{"formula": "orthorhombic CuGeO3", "case": "cell and atomic positions from r²SCAN+U+rVV10", "xc": "r2SCAN+U+rVV10 with independent particles and HSE06's gap, at 589 nm", "real part of the refractive index": 1.93, "Δn": 0.149}
{"formula": "copper metaborate CuB2O4", "case": "r2SCAN+U relaxed structure", "observed": "refractive index 1.75 (at 589 nm), size of the birefringence 0.0031 (at 800 nm, 293 K, static birefringence at the 1.55 eV probe energy)", "xc": "HSE06", "remark": "on the structure from r²SCAN+U, of the electrons alone, at long wavelengths", "real part of the refractive index": 1.77, "Δn": 0.0234}
{"formula": "scheelite-type BaMoO4", "sg": "I41/a", "case": "on the r2SCAN+D4 structure", "xc": "r²SCAN", "remark": "of the electrons alone, at long wavelengths", "real part of the refractive index": 1.84, "Δn": 0.00603}
{"formula": "CaTe2O5", "sg": "P2_1/c", "xc": "r2SCANh", "remark": "of the electrons alone, at long wavelengths", "real part of the refractive index": 1.84, "Δn": 0.155}
{"formula": "CdTe", "observed": "refractive index 2.75 (zincblende, at 1400 nm, 300 K)", "xc": "PBE0", "remark": "of the electrons alone, at long wavelengths", "real part of the refractive index": 2.64, "Δn": 0.000}
{"formula": "LiZnPO4", "sg": "Cc", "case": "on the r2SCAN+D4 structure", "xc": "r²SCAN", "remark": "of the electrons alone, at long wavelengths", "real part of the refractive index": 1.61, "Δn": 0.0112}
{"formula": "Ba3MgSb2O9", "sg": "P63/mmc", "xc": "r2SCANh", "remark": "of the electrons alone, at long wavelengths", "real part of the refractive index": 1.89, "Δn": 0.0271}
{"formula": "2H-SnS2", "observed": "refractive index 2.85 (at 589 nm, middle principal value), size of the birefringence 0.69 (CdI2 type, single crystal, at 690 nm)", "xc": "r2SCANh", "remark": "of the electrons alone, at long wavelengths", "real part of the refractive index": 2.41, "Δn": 0.594}
{"formula": "Bi2ZnB2O7", "sg": "Pba2", "xc": "PBE+D3", "remark": "of the electrons alone, at long wavelengths", "real part of the refractive index": 2.16, "Δn": 0.0765}
{"formula": "cubic SrF2", "case": "geometry: r2SCAN", "observed": "refractive index 1.442 (C1, at 589 nm)", "xc": "r2SCAN with independent particles and G0W0's gap, at long wavelengths", "real part of the refractive index": 1.42, "Δn": 0.000}
{"formula": "zinc blende BAs", "observed": "refractive index 3.29 (at 657 nm, Fabry-Perot interference)", "xc": "HSEsol", "remark": "of the electrons alone, at long wavelengths", "real part of the refractive index": 2.98, "Δn": 0.000}
{"formula": "columbite-type CaNb2O6", "case": "geometry: r2SCAN", "observed": "refractive index 2.07 (fersmite, single crystal, least principal value)", "xc": "r2SCAN with independent particles and G0W0's gap, at long wavelengths", "real part of the refractive index": 2.06, "Δn": 0.0649}
{"formula": "zinc blende AlP", "sg": "F-43m", "case": "geometry: r2SCAN", "observed": "refractive index 3.1 (zincblende)", "xc": "r2SCAN with independent particles and r2SCAN's gap, at 589 nm", "real part of the refractive index": 2.98, "Δn": 0.000}
{"formula": "1T-ZrS2", "sg": "P-3m1", "observed": "refractive index 1.74 (along c)", "xc": "r2SCAN0", "remark": "of the electrons alone, at long wavelengths", "real part of the refractive index": 2.51, "Δn": 0.738}
{"formula": "Mg4Nb2O9", "sg": "P-3c1", "xc": "HSEsol", "remark": "of the electrons alone, at long wavelengths", "real part of the refractive index": 1.91, "Δn": 0.0218}
{"formula": "Cr2O3", "sg": "R-3c", "observed": "refractive index 2.5 (eskolaite, approximate value)", "xc": "PBEsol", "remark": "of the electrons alone, at long wavelengths", "real part of the refractive index": 3.40, "Δn": 0.140}
{"formula": "B1 BaO", "case": "geometry: r2SCAN", "observed": "refractive index 1.98 (at 589.3 nm, 293 K)", "xc": "r2SCAN with spin-orbit coupling, by independent particles and with the shift to HSE06's gap, at 589 nm", "real part of the refractive index": 1.97, "Δn": 0.000}
{"formula": "NaCl-type CaSe", "observed": "refractive index 2.274 (B1, at 589 nm)", "xc": "r2SCAN0", "remark": "of the electrons alone, at long wavelengths", "real part of the refractive index": 2.16, "Δn": 0.000}
{"formula": "Ba2TiGe2O8", "sg": "Cmm2", "xc": "PBE0", "remark": "of the electrons alone, at long wavelengths", "real part of the refractive index": 1.76, "Δn": 0.0161}
{"formula": "BaSm2Ti4O12", "sg": "Pm", "xc": "LDA", "remark": "of the electrons alone, at long wavelengths", "real part of the refractive index": 2.48, "Δn": 0.0698}
{"formula": "PbCuAsS3", "sg": "Pmn2_1", "case": "lattice parameters and atomic positions from r2SCAN+rVV10", "xc": "r²SCAN", "remark": "of the electrons alone, at long wavelengths", "real part of the refractive index": 2.97, "Δn": 0.0970}
{"formula": "BaTi4O9", "sg": "Pmmn", "observed": "refractive index 2.41 (orthorhombic, at 589 nm, middle principal value)", "xc": "r2SCAN0", "remark": "of the electrons alone, at long wavelengths", "real part of the refractive index": 2.12, "Δn": 0.0586}
{"formula": "wurtzite BeO", "sg": "P6_3mc", "observed": "refractive index 1.679 (extrapolated to infinite wavelength), size of the birefringence 0.014 (single crystal)", "xc": "PBE0", "remark": "of the electrons alone, at long wavelengths", "real part of the refractive index": 1.71, "Δn": 0.0160}
{"formula": "beryllonite (NaBePO4)", "case": "geometry optimized at the r²SCAN-D4 level", "observed": "refractive index 1.558 (beryllonite, at 589 nm, single listed index), size of the birefringence 0.009 (beryllonite, single crystal, at 589 nm)", "xc": "r²SCAN", "remark": "of the electrons alone, at long wavelengths", "real part of the refractive index": 1.56, "Δn": 0.0103}